rhombohedral BiI3 (space group R-3) was studied in DFT (PBE), where its E_form equals -0.5 eV/atom. Measurements on BiI3 (R-3) find a formation enthalpy of -150.6 kJ/mol (298.15 K, quoted from Cubicciotti).

Within rev-vdW-DF2, marokite (CaMn2O4) is found to have an E_form of -2.3 eV/atom.

Within r2SCAN+rVV10, Bi12GeO20 (space group I23) is found to have an E_form of -1.4 eV/atom.

Within rVV10, lawrencite (FeCl2) (space group R-3m) is found to have an E_form of -0.9 eV/atom. Experiment gives FeCl2 (R-3m) a formation enthalpy of -342 kJ/mol, or -1.18 eV/atom (trigonal).

tetragonal cerium dicarbide (space group I4/mmm) was studied in SCAN, where its E_form equals -0.3 eV/atom. Experiment gives CeC2 (I4/mmm) a formation enthalpy of -97.1 kJ/mol (tetragonal, 298 K).

Within DFT (PBE), NaYbS2 (space group R-3m) is found to have an E_form of -1.6 eV/atom.

Within r2SCAN+rVV10, YAP (yttrium orthoaluminate) is found to have an E_form of -3.7 eV/atom. Experimentally, YAlO3 (Pnma) has a formation enthalpy of -1813.4 kJ/mol (perovskite, 298 K).

Within HSE06 hybrid DFT, L12 FePd3 is found to have an E_form of -0.3 eV/atom. Experimentally, it has a formation enthalpy of -63.99 kJ/mol (high-temperature direct synthesis calorimetry).